Calculated properties

HSE06 run on L11 PtPd finished: density of states within about 0.2 eV of the Fermi level = 1.179 states/eV per atom, mean Fermi velocity = 4.721 10⁵ m/s
r²SCAN+rVV10+SOC run on InGa2As2Sb (Cm, #8) finished: volume = 26.4 Å³ per atom
HSE06 run on PbZn3Se2Te2 (Amm2, #38) finished: calculated band gap = 1.56 eV
BEEF-vdW run on Sc3GaO (Pm-3m, #221) finished: lowest optical phonon at the zone centre (negative if imaginary) = 143.3 cm⁻¹
BLYP run on CaGaAlS4 (P4/nbm, #125) finished: hole mass (harmonic mean over directions) = 0.884 m_e
PBEsol run on TaTiSi2As2 (P4mm, #99) finished: resistivity at 300 K = 22.3 μΩ cm
r²SCAN run on cuprite (red copper oxide), under uniaxial strain of +1.5% in the [111] direction finished: volume = 12.8 Å³ per atom [measured: unstrained Cu2O (Pn-3m): volume = 12.96 Å³/atom (diffraction)]
r²SCAN run on AlB2N3 (I-4m2), +2.25% biaxial strain in the (110) plane, other dimensions held finished: energy relative to the unstrained cell = 15.88 meV/atom, mean in-plane stress, positive in tension = 15.45 GPa
HSE12 run on BaPtAs (P-6m2, #187) finished: volume = 25.9 Å³ per atom
HSE06 run on ZnIn2SiO6 (R-3, #148) finished: calculated band gap = 3.47 eV
PET-MAD-S 1.6 (machine-learned potential) run on ordered AlW0.5Mo0.5 (P4mm, #99) finished: lowest optical phonon at the zone centre (negative if imaginary) = 155.8 cm⁻¹
PBEsol run on MgLa2TiO6 (R-3, #148) finished: energy of formation = -3.34 eV per atom
PBEsol run on Pd8Ag (I4/mmm, #139) finished: elastic constant C33 = 234.9 GPa, elastic constant C44 = 83.66 GPa, highest zone-centre vibration of the computed cell = 198.7 cm⁻¹, Poisson's ratio (Hill average) = 0.366, longitudinal speed of sound in a polycrystal = 4.735 km/s, transverse speed of sound in a polycrystal = 2.178 km/s
r²SCAN run on HfTaTi2N4 (Pmm2, #25), cell parameters taken from HfZrTi2N4 finished: electron-phonon coupling constant λ = 0.622, electrons' mean free path at 300 K = 3.894 nm
r²SCAN-L run on Nb2CrMn (Fm-3m, #225), cell parameters taken from Nb2CrRu finished: net moment = 0.16 μB per atom
r²SCAN run on Mg6TiO8 (Fm-3m, #225), under uniaxial strain of -0.75% in the [001] direction finished: energy relative to the unstrained cell = 0.386 meV/atom, uniaxial stress, positive in tension = -1.669 GPa
LDA run on ScYO2 (R-3m, #166) finished: volume = 14.8 Å³ per atom
r²SCAN+D3(BJ)-ATM run on Ba3SrTa2S9 (P-3m1, #164) (remark: doubtful) finished: mean electronic relative permittivity = 7.027, long-wavelength refractive index (mean over directions) = 2.651
LDA run on CdN6 (C2, #5), under uniaxial strain of +2.4% in the [100] direction finished: volume = 12.9 Å³ per atom
MACE-MPA-0 (machine-learned potential) run on Ca2PtFeN (P4/mmm, #123) finished: highest zone-centre vibration of the computed cell = 652.6 cm⁻¹
LDA run on PdAuIn2 (P-3m1), -3% biaxial strain in the (0001) plane (remark: without LO-TO splitting) finished: top optical phonon = 181 cm⁻¹
rMS-RPBEl run on Sn2S2SeTe (P3m1, #156) finished: density of states within about 0.2 eV of the Fermi level = 0.265 states/eV per atom
GAM run on ordered Si0.3Ge0.7 (R3m, #160), -2% biaxial strain parallel to (0001) finished: energy relative to the unstrained cell = 11.19 meV/atom, mean in-plane stress, positive in tension = -3.683 GPa
PBEsol run on CsH2N (P1, #1) finished: volume = 18.6 Å³ per atom